Relaxed structures from a DFT study of W on Hf's site in HfSiO4 (I41/amd)

They can include metastable forms and reference structures, such as a clean host or a free molecule. Learned potentials proposed many of the starting structures, and made any amorphous part.

A periodic cell (Hf41O168Si42W, charge +1, atomic moments summing to 1 μB), relaxed in r2SCAN with forces of up to 0.11 eV/Å left:
252
Lattice="-13.1625 0 5.9708 -6.5812 -13.1625 0 3.2906 3.2906 14.927" pbc="T T T"
O -4.56 -8.227 0.321
Si -3.29 -4.936 0.746
O -6.581 -12.69 1.148
O -6.582 -10.248 1.172
O -9.875 -12.731 1.83
O -3.295 -6.158 1.821
O -3.287 -3.722 1.828
Si -6.581 -11.487 2.245
Si -6.581 -4.966 2.244
Hf -3.29 -1.645 2.238
O -7.75 -8.226 2.547
O -5.414 -8.226 2.547
O -5.367 -1.657 2.648
O -1.213 -1.635 2.648
O -11.946 -11.511 3.32
O -7.8 -11.504 3.315
O -7.799 -4.948 3.315
O -5.363 -4.949 3.315
Hf -9.875 -11.521 3.732
Si -6.582 -8.226 3.707
Hf -9.874 -4.931 3.73
Hf -3.287 -4.931 3.73
Si -6.582 -1.65 3.731
O -9.843 -9.434 4.13
O -9.842 -7.018 4.13
O -3.32 -7.018 4.129
O -9.871 -2.861 4.146
O -3.289 -2.861 4.144
O -3.291 -0.43 4.144
O -13.175 -9.442 4.814
O -6.581 -9.441 4.773
O -13.175 -7.013 4.814
O -6.582 -7.01 4.773
O -6.582 -2.866 4.812
O -6.58 -0.433 4.809
O 0 -0.425 4.811
Hf -13.163 -11.52 5.226
Hf -6.581 -11.524 5.223
Si -9.864 -8.226 5.223
Hf -13.163 -4.935 5.224
Hf -6.581 -4.928 5.222
Si -9.872 -1.644 5.226
Si -3.29 -1.645 5.225
O -17.675 -11.512 5.643
O -15.24 -11.52 5.635
O -11.086 -11.51 5.635
O -8.655 -11.516 5.635
O -11.086 -4.945 5.633
O -8.654 -4.938 5.635
O -4.507 -4.937 5.634
O -2.076 -4.943 5.633
O -15.28 -8.226 6.317
O -11.089 -8.226 6.292
O -8.648 -8.225 6.301
O -4.517 -8.226 6.3
O -11.09 -1.64 6.305
O -8.655 -1.645 6.306
O -4.506 -1.647 6.305
O -2.075 -1.644 6.306
Si -16.453 -11.517 6.718
Si -9.871 -11.516 6.718
Hf -13.162 -8.227 6.71
Hf -6.582 -8.227 6.719
Si -9.87 -4.938 6.716
Si -3.29 -4.937 6.715
Hf -13.162 -1.646 6.724
Hf -6.581 -1.644 6.721
O -13.167 -10.297 7.129
O -6.581 -10.298 7.12
O -13.166 -6.153 7.128
O -6.574 -6.154 7.121
O -13.161 -3.718 7.13
O -6.574 -3.723 7.131
O -6.579 0.431 7.128
O 0.001 0.433 7.129
O -16.458 -10.295 7.791
O -9.869 -10.298 7.796
O -9.87 -6.155 7.795
O -3.292 -6.152 7.798
O -9.872 -3.72 7.795
O -3.289 -3.723 7.798
O -9.87 0.432 7.8
O -3.291 0.43 7.799
Si -13.162 -11.515 8.21
Si -6.581 -11.512 8.208
Hf -16.425 -8.227 8.208
Hf -9.871 -8.227 8.211
Hf -3.29 -8.227 8.21
Si -13.162 -4.936 8.209
Si -6.576 -4.94 8.21
Hf -9.869 -1.645 8.21
Hf -3.29 -1.644 8.21
O -14.375 -8.225 8.622
O -11.947 -8.224 8.614
O -7.794 -8.226 8.622
O -5.365 -8.224 8.622
O -11.948 -1.636 8.618
O -7.795 -1.645 8.624
O -5.362 -1.648 8.623
O -1.217 -1.647 8.623
O -18.525 -11.504 9.287
O -14.379 -11.514 9.289
O -11.946 -11.515 9.29
O -14.379 -4.94 9.288
O -11.946 -4.937 9.29
O -7.794 -4.942 9.288
O -5.362 -4.942 9.298
O -1.216 1.652 9.288
O 1.216 1.652 9.289
Hf -16.449 -11.522 9.702
Si -13.155 -8.225 9.703
Si -6.579 -8.225 9.705
Hf -9.873 -4.936 9.698
Hf -3.289 -4.935 9.7
Si -13.162 -1.642 9.703
Si -6.578 -1.646 9.703
Si -0.001 -1.646 9.704
Hf -3.292 1.645 9.703
O -16.481 -9.434 10.1
O -9.873 -9.442 10.115
O -9.872 -7.011 10.114
O -3.291 -7.001 10.12
O -9.873 -2.862 10.113
O -3.29 -2.872 10.121
O -9.873 -0.429 10.116
O -3.289 -0.433 10.125
O -13.16 -9.442 10.781
O -6.575 -9.44 10.787
O -13.161 -7.009 10.782
O -6.579 -7.009 10.786
O -13.163 -2.858 10.782
O -6.578 -2.863 10.784
O -6.574 -0.432 10.786
O -0.007 -0.431 10.786
Si -16.463 -8.226 11.193
Si -9.874 -8.226 11.196
Si -3.291 -8.217 11.199
Hf -13.16 -4.934 11.196
Hf -6.589 -4.935 11.198
Si -3.29 -1.655 11.197
Si -9.873 -1.647 11.195
Hf -6.58 1.646 11.196
Hf 0 1.645 11.194
O -17.67 -11.513 11.606
O -15.239 -11.508 11.606
O -11.085 -4.936 11.61
O -8.652 -4.936 11.608
O -4.506 -4.937 11.646
O -2.075 -4.937 11.648
O -4.506 1.646 11.61
O -2.074 1.648 11.609
O 2.073 1.644 11.609
O -15.243 -8.225 12.267
O -11.088 -8.224 12.278
O -8.657 -8.225 12.276
O -4.5 -8.197 12.291
O -4.499 -1.675 12.29
O -2.082 -1.675 12.291
O -11.088 -1.648 12.277
O -8.656 -1.648 12.275
Si -16.453 -11.514 12.688
Hf -13.163 -8.227 12.687
Hf -6.587 -8.23 12.691
Si -9.868 -4.935 12.688
Si -3.291 -4.936 12.713
Hf -13.162 -1.645 12.692
Hf -6.586 -1.642 12.689
Hf 0.005 -1.642 12.689
Si -3.29 1.651 12.688
O -13.163 -10.3 13.101
O -6.578 -10.301 13.103
O -13.168 -6.153 13.103
O -6.57 -6.154 13.105
O -13.168 -3.72 13.103
O -6.569 -3.718 13.105
O -6.579 0.429 13.102
O -0.004 0.428 13.103
O -16.456 -10.297 13.77
O -9.871 -10.302 13.774
O -9.861 -6.149 13.772
O -9.861 -3.722 13.772
O -9.871 0.432 13.767
O -3.289 0.431 13.768
O -3.292 -6.104 13.873
O -3.292 -3.769 13.873
Hf -3.291 -8.255 14.184
Hf -9.874 -8.228 14.182
Si -13.165 -4.936 14.183
Si -6.552 -4.936 14.176
Hf -9.872 -1.642 14.181
Hf -3.291 -1.617 14.182
Si -6.581 1.646 14.182
Si 0 1.645 14.182
O -14.382 -8.225 14.592
O -11.948 -8.225 14.596
O -7.795 -8.228 14.591
O -5.361 -8.221 14.6
O -5.359 -1.65 14.599
O -1.221 -1.651 14.599
O -11.946 -1.646 14.596
O -7.794 -1.644 14.591
O -5.313 -4.936 15.249
O -14.378 -4.936 15.273
O -11.945 -4.937 15.26
O -7.754 -4.936 15.274
O -7.797 1.647 15.263
O -5.363 1.642 15.262
O -1.217 1.642 15.263
O 1.217 1.649 15.263
Si -13.166 -8.226 15.674
Si -6.582 -8.226 15.674
Hf -9.872 -4.936 15.665
W -3.291 -4.936 15.673
Si -6.581 -1.646 15.673
Hf -9.871 1.645 15.674
Hf -3.291 1.645 15.679
O -16.453 -9.437 16.096
O -9.871 -9.445 16.088
O -9.867 -7.009 16.086
O -9.867 -2.865 16.085
O -3.29 -2.915 16.098
O -3.29 -0.473 16.073
O -9.871 -0.43 16.086
O -6.578 -7.005 16.748
O -6.576 -2.868 16.747
O -13.171 -9.441 16.757
O -13.167 -7.009 16.756
O -13.164 -2.863 16.756
O -6.584 -0.433 16.757
Si -9.871 -8.226 17.166
Hf -13.156 -4.936 17.17
Hf -6.61 -4.936 17.165
Si -9.871 -1.648 17.164
Hf -6.583 1.644 17.165
O -11.092 -4.937 17.575
O -8.661 -4.937 17.582
O -8.656 1.644 17.581
O -4.505 1.634 17.575
O -11.088 -8.226 18.245
O -8.655 -1.652 18.246
O -11.087 -1.648 18.245
O -15.245 -8.198 18.262
Hf -13.158 -8.23 18.66
Si -9.883 -4.937 18.66
Si -9.873 1.639 18.659
O -13.174 -6.154 19.076
O -13.174 -3.718 19.076
O -6.584 2.862 19.072
O -9.872 0.429 19.743
O -9.874 2.86 19.74
Si -13.192 -4.936 20.147
O -11.949 -1.644 20.561

A periodic cell (Hf15O64Si16W, charge +2), relaxed in HSE06 with forces of up to 0.32 eV/Å left:
96
Lattice="6.5812 -6.5812 5.9708 6.5812 6.5812 5.9708 -6.5812 -6.5812 5.9708" pbc="T T T"
O -1.208 -1.646 2.647
O 1.208 -1.646 2.648
Si 0 -1.646 3.732
Hf 3.289 1.644 3.73
O 3.327 -2.861 4.158
O 3.327 -0.432 4.158
O 0 -2.854 4.815
O 0 -0.438 4.815
Hf 0 -4.942 5.221
Si 3.352 -1.646 5.219
O -4.518 -4.92 5.647
O -2.084 -4.936 5.633
O 2.085 -4.936 5.632
O 4.519 -4.921 5.646
O 2.084 1.643 5.633
O 4.519 1.628 5.646
O 2.166 -1.646 6.323
O 4.659 -1.646 6.269
Si -3.295 -4.933 6.716
Si 3.295 -4.933 6.716
Hf 0 -1.646 6.701
W 6.582 -1.646 6.723
Si 3.295 1.64 6.716
Hf 6.583 4.935 6.732
O 0 -6.153 7.119
O 6.581 -6.062 7.11
O 0 -3.718 7.129
O 6.581 2.77 7.11
O 6.581 -3.569 7.162
O 6.581 0.276 7.162
O -3.291 -6.144 7.8
O 3.292 -6.143 7.8
O -3.306 -3.708 7.786
O 3.307 -3.709 7.786
O 3.307 0.416 7.786
O 3.292 2.85 7.8
Hf -3.288 -8.228 8.209
Hf 3.287 -8.228 8.211
Si 0 -4.939 8.196
Si 6.582 -4.875 8.213
Hf 3.25 -1.646 8.245
Si 6.582 1.583 8.213
O 5.423 -1.647 8.505
O 7.74 -1.647 8.505
O -1.206 -1.646 8.62
O 1.207 -1.646 8.62
O -1.208 -8.227 8.662
O 1.208 -8.228 8.662
O -1.204 -4.951 9.289
O 1.204 -4.95 9.288
O 5.367 -4.901 9.274
O 7.796 -4.901 9.274
O 5.366 1.609 9.273
O 7.796 1.609 9.274
Si 0 -8.228 9.726
Hf 3.292 -4.937 9.703
Si 0 -1.646 9.702
Si 6.581 -1.646 9.676
Hf 3.292 1.644 9.703
Hf 9.87 1.645 9.699
O 3.255 -9.443 10.129
O 3.255 -7.012 10.129
O 3.304 -2.851 10.116
O 9.86 -2.851 10.116
O 3.304 -0.441 10.116
O 9.859 -0.442 10.116
O 6.582 -2.854 10.741
O 6.581 -0.439 10.741
O 0 -2.853 10.783
O 0 -0.44 10.784
O 0 -9.382 10.901
O 0 -7.073 10.9
Hf 0.001 -11.56 11.161
Si 3.23 -8.227 11.19
Hf 0.001 -4.896 11.162
Hf 6.581 -4.932 11.192
Si 3.294 -1.646 11.207
Si 9.87 -1.646 11.208
O 2.063 -4.954 11.617
O 4.497 -4.938 11.604
O 1.923 -8.228 12.239
O 4.416 -8.228 12.293
O 2.072 -1.646 12.274
O 4.507 -1.646 12.285
O 8.656 -1.646 12.285
O 11.091 -1.646 12.275
Si 3.287 -4.941 12.687
Hf 6.581 -1.646 12.686
O 6.582 -6.155 13.1
O 6.582 -3.721 13.09
O 3.275 -6.166 13.756
O 3.29 -3.73 13.77
Hf 3.331 -8.227 14.214
Si 6.581 -4.934 14.167
O 5.377 -4.923 15.26
O 7.786 -4.922 15.259

A periodic cell (Hf15O64Si16W, charge +1, net moment 1 μB), relaxed in HSE06 with forces of up to 0.11 eV/Å left:
96
Lattice="6.5812 -6.5812 5.9708 6.5812 6.5812 5.9708 -6.5812 -6.5812 5.9708" pbc="T T T"
O -1.209 -1.643 2.648
O 1.209 -1.643 2.648
Si 0 -1.643 3.731
Hf 3.29 1.647 3.733
O 3.303 -2.856 4.151
O 3.302 -0.43 4.15
O 0 -2.851 4.814
O 0 -0.434 4.813
Hf 0.001 -4.932 5.218
Si 3.325 -1.643 5.223
O -4.505 -4.934 5.641
O -2.078 -4.936 5.636
O 2.078 -4.935 5.637
O 4.506 -4.934 5.642
O 2.078 1.649 5.637
O 4.507 1.647 5.642
O 2.119 -1.643 6.311
O 4.568 -1.643 6.287
Si -3.289 -4.935 6.716
Si 3.289 -4.935 6.717
Hf 0.001 -1.643 6.711
W 6.58 -1.642 6.717
Si 3.29 1.649 6.716
Hf 6.58 4.937 6.722
O 0 -6.152 7.123
O 6.582 -6.105 7.121
O 0 -3.721 7.138
O 6.582 -3.657 7.145
O 6.582 0.369 7.148
O 6.582 2.817 7.12
O -3.289 -6.146 7.796
O 3.289 -6.146 7.796
O -3.29 -3.719 7.791
O 3.29 -3.718 7.791
O 3.29 0.432 7.791
O 3.289 2.861 7.795
Hf -3.292 -8.225 8.213
Hf 3.293 -8.225 8.211
Si 0 -4.942 8.205
Si 6.581 -4.899 8.21
Hf 3.272 -1.643 8.207
Si 6.581 1.613 8.21
O 5.422 -1.646 8.51
O 7.741 -1.645 8.509
O -1.211 -1.642 8.623
O 1.211 -1.642 8.623
O -1.208 -8.223 8.663
O 1.209 -8.224 8.664
O -1.204 -4.959 9.295
O 1.205 -4.959 9.296
O 5.369 -4.922 9.282
O 7.794 -4.922 9.281
O 5.369 1.639 9.283
O 7.795 1.639 9.282
Si 0 -8.224 9.732
Hf 3.292 -4.935 9.701
Si 0 -1.642 9.701
Si 6.582 -1.643 9.672
Hf 3.293 1.649 9.699
Hf 9.87 1.649 9.702
O 3.279 -9.436 10.122
O 3.28 -7.012 10.121
O 3.316 -2.848 10.108
O 9.847 -2.848 10.108
O 3.317 -0.439 10.108
O 9.846 -0.438 10.108
O 6.581 -2.852 10.74
O 6.581 -0.433 10.739
O 0.001 -2.854 10.779
O 0.001 -0.432 10.78
O 0 -9.383 10.894
O 0.001 -7.065 10.894
Hf -0.001 -11.535 11.195
Si 3.256 -8.224 11.194
Hf -0.001 -4.913 11.194
Hf 6.582 -4.934 11.191
Si 3.3 -1.643 11.198
Si 9.863 -1.643 11.197
O 2.075 -4.934 11.612
O 4.503 -4.932 11.607
O 2.014 -8.224 12.258
O 4.462 -8.224 12.283
O 2.078 -1.643 12.265
O 4.51 -1.643 12.28
O 8.653 -1.643 12.28
O 11.085 -1.642 12.264
Si 3.292 -4.932 12.687
Hf 6.582 -1.643 12.686
O 6.581 -6.145 13.109
O 6.581 -3.713 13.095
O 3.291 -6.148 13.761
O 3.293 -3.721 13.766
Hf 3.31 -8.224 14.181
Si 6.582 -4.924 14.177
O 5.377 -4.908 15.266
O 7.786 -4.908 15.267

A periodic cell (Hf15O64Si16W, net moment 2 μB), relaxed in HSE06 with forces of up to 0.17 eV/Å left:
96
Lattice="6.5812 -6.5812 5.9708 6.5812 6.5812 5.9708 -6.5812 -6.5812 5.9708" pbc="T T T"
O -1.217 -1.643 2.658
O 1.218 -1.642 2.659
Si 0 -1.637 3.726
Hf 3.284 1.643 3.726
O 3.334 -2.855 4.155
O 3.312 -0.431 4.162
O 0 -2.843 4.817
O 0.001 -0.425 4.799
Hf -0.001 -4.924 5.229
Si 3.348 -1.645 5.238
O -4.497 -4.955 5.632
O 4.496 -4.955 5.63
O -2.074 -4.933 5.645
O 2.075 -4.933 5.643
O 2.08 1.644 5.637
O 4.505 1.655 5.637
O 2.118 -1.649 6.304
O 4.561 -1.643 6.329
Si -3.292 -4.939 6.715
Si 3.293 -4.939 6.714
Hf -0.001 -1.643 6.702
Si 3.293 1.646 6.716
Hf 6.583 4.96 6.714
W 6.583 -1.538 6.868
O 0 -6.137 7.117
O 6.581 -6.122 7.145
O 0.001 -3.718 7.147
O 6.58 -3.676 7.078
O 6.582 0.487 7.126
O 6.581 2.884 7.129
O -3.297 -6.149 7.798
O 3.297 -6.147 7.798
O -3.287 -3.724 7.792
O 3.288 -3.725 7.792
O 3.318 0.427 7.785
O 3.282 2.857 7.797
Hf -3.282 -8.224 8.213
Hf 3.282 -8.223 8.218
Si 0 -4.944 8.211
Si 6.582 -4.873 8.183
Hf 3.278 -1.648 8.213
Si 6.582 1.689 8.22
O -1.208 -8.171 8.622
O 1.209 -8.168 8.62
O -1.211 -1.646 8.617
O 1.211 -1.646 8.616
O 5.393 -1.641 8.616
O 7.77 -1.645 8.616
O -1.208 -4.972 9.295
O 1.208 -4.973 9.294
O 5.372 -4.895 9.274
O 7.791 -4.894 9.275
O 5.368 1.669 9.291
O 7.795 1.67 9.292
Si 0.001 -8.278 9.712
Hf 3.297 -4.938 9.702
Si 0 -1.658 9.699
Si 6.581 -1.639 9.733
Hf 3.28 1.642 9.707
Hf 9.883 1.642 9.702
O 3.247 -9.437 10.126
O 3.271 -7.012 10.132
O 3.295 -2.858 10.115
O 9.87 -2.857 10.115
O 3.313 -0.441 10.111
O 9.849 -0.442 10.111
O 0.003 -9.623 10.541
O 0 -2.88 10.765
O 6.58 -2.85 10.793
O -0.001 -0.459 10.788
O 6.583 -0.419 10.78
O -0.002 -7.143 10.894
Hf 0.001 -11.521 11.178
Si 3.233 -8.226 11.208
Hf 0.002 -4.949 11.193
Hf 6.58 -4.933 11.185
Si 3.294 -1.647 11.197
Si 9.869 -1.647 11.198
O 2.077 -4.926 11.609
O 4.502 -4.937 11.61
O 2.02 -8.222 12.298
O 4.464 -8.231 12.273
O 2.08 -1.644 12.27
O 4.507 -1.648 12.273
O 8.656 -1.649 12.274
O 11.082 -1.644 12.271
Si 3.288 -4.935 12.688
Hf 6.58 -1.638 12.712
O 6.581 -6.157 13.067
O 6.583 -3.728 13.123
O 3.264 -6.155 13.756
O 3.3 -3.723 13.768
Hf 3.304 -8.229 14.179
Si 6.582 -4.966 14.175
O 5.351 -5.036 15.223
O 7.813 -5.038 15.222

A periodic cell (Hf15O64Si16W, charge -1, net moment 3 μB), relaxed in HSE06 with forces of up to 0.12 eV/Å left:
96
Lattice="6.5812 -6.5812 5.9708 6.5812 6.5812 5.9708 -6.5812 -6.5812 5.9708" pbc="T T T"
O -1.238 -1.619 2.653
O 1.201 -1.62 2.654
Si -0.019 -1.62 3.716
Hf 3.279 1.67 3.723
O 3.291 -2.831 4.141
O 3.29 -0.409 4.141
O -0.019 -2.83 4.794
O -0.018 -0.409 4.794
Hf -0.02 -4.902 5.228
Si 3.315 -1.62 5.228
O -4.519 -4.916 5.627
O -2.097 -4.905 5.64
O 2.061 -4.904 5.639
O 4.481 -4.917 5.626
O 2.061 1.666 5.638
O 4.481 1.677 5.626
O 2.068 -1.62 6.28
O 4.503 -1.619 6.319
Si -3.316 -4.908 6.71
Si 3.278 -4.908 6.71
Hf -0.019 -1.62 6.695
Si 3.278 1.669 6.71
Hf 6.564 4.961 6.701
O -0.017 -6.107 7.14
O 6.563 -6.139 7.146
O -0.018 -3.687 7.11
O 6.562 -3.718 7.115
W 6.564 -1.62 7.054
O 6.564 0.48 7.114
O 6.561 2.899 7.146
O -3.314 -6.121 7.786
O 3.276 -6.12 7.786
O -3.323 -3.696 7.786
O 3.287 -3.697 7.786
O 3.286 0.458 7.787
O 3.277 2.881 7.786
Hf -3.299 -8.2 8.204
Hf 3.261 -8.2 8.207
Si -0.018 -4.888 8.205
Si 6.563 -4.915 8.203
Hf 3.26 -1.619 8.194
Si 6.563 1.676 8.203
O -1.233 -8.199 8.587
O 1.196 -8.201 8.586
O -1.226 -1.619 8.609
O 1.19 -1.62 8.608
O 5.303 -1.619 8.748
O 7.823 -1.621 8.749
O 5.351 -4.904 9.288
O 7.774 -4.903 9.289
O -1.246 -4.848 9.255
O 1.209 -4.847 9.255
O 5.352 1.663 9.289
O 7.773 1.665 9.29
Si -0.019 -8.202 9.694
Hf 3.265 -4.911 9.697
Si -0.018 -1.62 9.698
Hf 3.265 1.671 9.699
Hf 9.86 1.671 9.695
Si 6.562 -1.62 9.778
O 3.255 -9.413 10.111
O 3.253 -6.989 10.113
O 3.252 -2.835 10.116
O 9.875 -2.835 10.116
O 3.251 -0.404 10.116
O 9.873 -0.405 10.116
O -0.021 -9.519 10.586
O -0.018 -6.885 10.589
O -0.02 -2.832 10.773
O 6.562 -2.842 10.823
O -0.018 -0.407 10.774
O 6.564 -0.398 10.823
Hf -0.018 -11.448 11.176
Si 3.229 -8.201 11.199
Hf -0.017 -4.954 11.175
Hf 6.562 -4.919 11.197
Si 3.264 -1.619 11.187
Si 9.862 -1.62 11.187
O 2.063 -4.902 11.598
O 4.484 -4.917 11.611
O 4.477 -8.2 12.25
O 2.041 -8.202 12.288
O 2.061 -1.621 12.272
O 4.483 -1.62 12.255
O 8.643 -1.621 12.255
O 11.064 -1.619 12.273
Si 3.266 -4.913 12.681
Hf 6.562 -1.619 12.723
O 6.565 -6.132 13.079
O 6.562 -3.713 13.111
O 3.255 -6.125 13.757
O 3.269 -3.699 13.757
Hf 3.285 -8.201 14.161
Si 6.563 -4.932 14.176
O 5.335 -4.976 15.225
O 7.791 -4.973 15.226

A periodic cell (Hf15O64Si16W, charge -2, net moment 2 μB), relaxed in HSE06 with forces of up to 0.10 eV/Å left:
96
Lattice="6.5812 -6.5812 5.9708 6.5812 6.5812 5.9708 -6.5812 -6.5812 5.9708" pbc="T T T"
O -1.199 -1.66 2.679
O 1.235 -1.659 2.668
Si 0.025 -1.659 3.743
Hf 3.309 1.645 3.743
O 3.303 -2.874 4.149
O 3.304 -0.444 4.149
O 0.025 -2.881 4.802
O 0.025 -0.437 4.802
Hf 0.014 -4.966 5.231
Si 3.318 -1.659 5.232
O -4.487 -4.938 5.647
O 4.499 -4.985 5.659
O -2.065 -4.936 5.657
O 2.084 -4.949 5.658
O 2.084 1.629 5.658
O 4.499 1.67 5.659
W 6.657 -1.659 6.176
O 2.093 -1.658 6.291
O 4.52 -1.66 6.31
Si 3.295 -4.953 6.734
Si -3.282 -4.938 6.73
Hf 0.028 -1.658 6.728
Si 3.295 1.635 6.734
Hf 6.601 4.923 6.752
O 0.041 -3.731 7.121
O 6.629 -3.712 7.092
O 6.627 0.394 7.093
O 6.587 -6.155 7.182
O 0.001 -6.146 7.169
O 6.588 2.838 7.182
O -3.275 -6.157 7.799
O 3.291 -6.161 7.816
O -3.292 -3.734 7.809
O 3.299 -3.742 7.809
O 3.302 0.423 7.808
O 3.289 2.843 7.816
Hf -3.24 -8.241 8.226
Hf 3.295 -8.24 8.237
Si 0.004 -4.918 8.226
Si 6.601 -4.88 8.202
Hf 3.378 -1.66 8.221
Si 6.601 1.563 8.202
O -1.175 -8.241 8.603
O 1.231 -8.238 8.643
O -1.194 -1.66 8.637
O 1.235 -1.659 8.638
O 7.908 -1.658 8.839
O 5.271 -1.66 8.855
O 1.224 -4.915 9.293
O 5.383 -4.905 9.289
O 7.807 -4.913 9.298
O -1.234 -4.801 9.253
O 5.382 1.588 9.289
O 7.807 1.595 9.299
Hf 3.299 -4.94 9.718
Si 0.019 -1.659 9.712
Si 6.595 -1.659 9.735
Hf 3.298 1.622 9.717
Hf 9.891 1.619 9.713
Si 0.039 -8.24 9.772
O 3.307 -9.455 10.131
O 3.308 -7.025 10.132
O 3.243 -2.888 10.16
O 9.926 -2.882 10.169
O 3.245 -0.43 10.159
O 9.927 -0.435 10.169
O -0.294 -9.672 10.57
O -0.299 -6.808 10.571
O 0.019 -2.856 10.812
O 6.597 -2.871 10.848
O 0.018 -0.462 10.812
O 6.596 -0.446 10.848
Hf 0 -11.552 11.222
Si 3.322 -8.24 11.213
Hf 0.001 -4.929 11.222
Hf 6.594 -4.933 11.202
Si 3.286 -1.659 11.208
Si 9.895 -1.659 11.224
O 2.095 -4.963 11.617
O 4.516 -4.963 11.628
O 2.162 -8.24 12.331
O 4.561 -8.241 12.252
O 2.09 -1.658 12.305
O 4.505 -1.659 12.277
O 8.683 -1.659 12.303
O 11.101 -1.66 12.312
Si 3.299 -4.962 12.701
Hf 6.587 -1.66 12.728
O 6.621 -6.168 13.091
O 6.585 -3.753 13.14
O 3.289 -6.166 13.781
O 3.304 -3.742 13.769
Hf 3.247 -8.24 14.217
Si 6.585 -4.982 14.197
O 5.348 -5.097 15.224
O 7.805 -4.986 15.264

A periodic cell (Hf15O64Si16W, charge -3, net moment 1 μB), relaxed in HSE06 with forces of up to 0.28 eV/Å left:
96
Lattice="6.5812 -6.5812 5.9708 6.5812 6.5812 5.9708 -6.5812 -6.5812 5.9708" pbc="T T T"
O -1.223 -1.649 2.689
O 1.224 -1.649 2.689
Si 0 -1.649 3.744
Hf 3.309 1.655 3.736
O 3.34 -2.861 4.149
O 3.341 -0.437 4.149
O 0 -2.875 4.8
O 0 -0.423 4.8
Hf 0 -4.984 5.214
Si 3.362 -1.649 5.245
O -2.084 -4.95 5.64
O 2.084 -4.95 5.64
O -4.505 -4.913 5.647
O 4.505 -4.913 5.647
O 4.506 1.615 5.647
O 2.084 1.652 5.64
O 2.061 -1.649 6.228
O 4.514 -1.649 6.367
Si -3.295 -4.941 6.718
Si 3.295 -4.941 6.718
Hf 0 -1.649 6.694
Si 3.295 1.642 6.718
Hf 6.581 4.932 6.733
O 0 -6.145 7.124
O 6.581 -3.78 7.09
O 0 -3.729 7.109
O 6.581 0.482 7.09
O 6.581 -6.181 7.184
O 6.581 2.883 7.183
W 6.582 -1.649 7.365
O -3.302 -6.157 7.787
O 3.302 -6.157 7.787
O -3.268 -3.744 7.801
O 3.268 -3.744 7.801
O 3.267 0.446 7.801
O 3.302 2.859 7.787
Hf -3.273 -8.23 8.211
Hf 3.273 -8.23 8.211
Si 0 -4.93 8.2
Si 6.581 -4.926 8.212
Hf 3.24 -1.649 8.19
Si 6.581 1.628 8.212
O -1.213 -8.231 8.555
O 1.213 -8.231 8.555
O -1.182 -1.649 8.603
O 1.182 -1.649 8.604
O 4.983 -1.648 8.982
O 8.18 -1.648 8.982
O -1.225 -4.899 9.25
O 1.225 -4.899 9.25
O 5.364 -4.926 9.294
O 7.799 -4.926 9.294
O 5.364 1.628 9.294
O 7.799 1.628 9.294
Si 6.581 -1.649 9.581
Si 0 -8.23 9.667
Hf 3.272 -4.926 9.706
Si 0 -1.649 9.716
Hf 3.272 1.628 9.707
Hf 9.89 1.628 9.707
O 3.242 -9.442 10.12
O 3.241 -7.019 10.12
O 3.107 -2.901 10.184
O 10.056 -2.901 10.184
O 3.107 -0.397 10.184
O 10.056 -0.397 10.183
O 0 -9.549 10.551
O 0 -6.912 10.551
O 0 -2.865 10.79
O 6.581 -2.847 10.787
O 6.581 -0.451 10.787
O 0 -0.433 10.79
Hf 0 -11.444 11.191
Si 3.219 -8.23 11.216
Hf 0 -5.016 11.191
Hf 6.582 -4.895 11.185
Si 3.232 -1.649 11.191
Si 9.931 -1.649 11.191
O 2.076 -4.966 11.617
O 4.497 -4.93 11.611
O 4.52 -8.23 12.199
O 4.476 -1.649 12.232
O 8.687 -1.649 12.232
O 2.067 -8.23 12.337
O 2.066 -1.649 12.325
O 11.097 -1.649 12.325
Hf 6.582 -1.649 12.623
Si 3.286 -4.939 12.689
O 6.581 -6.15 13.08
O 6.581 -3.735 13.094
O 3.314 -6.135 13.772
O 3.28 -3.722 13.758
Hf 3.341 -8.23 14.162
Si 6.581 -4.949 14.17
O 5.356 -4.98 15.22
O 7.806 -4.98 15.221
